{"compound": "MnNi", "space_group": "R-3m", "method": "r2SCAN", "remark": "not the ground state; doubtful", "density of states within about 0.2 eV of the Fermi energy [states/eV per atom]": 1.536, "average Fermi velocity [10⁵ m/s]": 2.958}
{"compound": "LiCsBr2", "space_group": "P4/mmm", "method": "PBE", "D_calc [g/cm^3]": 3.877, "average nearest-neighbor distance [Å]": 3.437, "length of lattice vector a [Å]": 3.945, "lattice constant c [Å]": 24.74, "mean radius of the first coordination shell around the cesium site [Å]": 3.806}
{"compound": "Sb2SeTe2", "system": "two-dimensional structure", "method": "r2SCAN", "E_vac − E_VBM [eV]": 5.18}
{"compound": "SnSi3O8", "space_group": "R3m", "method": "MACE-MPA-0 (machine-learned potential)", "formation energy per atom [eV/atom]": -2.50}
{"compound": "SrPbTa2O6", "space_group": "Fm-3m", "method": "r2SCAN", "formation energy per atom [eV/atom]": -2.67}
{"compound": "kyanite (Al2SiO5)", "method": "rigid-ion Morse (force field)", "volume per atom [A^3/atom]": 9.1, "lab value": "volume 9.13 Å³/atom (diffraction)"}
{"compound": "SiGe7", "space_group": "P-43m", "system": "under biaxial strain of +1% in the (110) plane", "method": "r2SCAN", "energy relative to the unstrained structure [meV atom⁻¹]": 2.413, "mean in-plane stress (negative in compression) [GPa]": 1.707}
{"compound": "NaLaTi2O6", "space_group": "Pmm2", "method": "MACE-MPA-0 (machine-learned potential)", "lowest zone-center optical phonon frequency (negative if imaginary) [cm-1]": 28.29}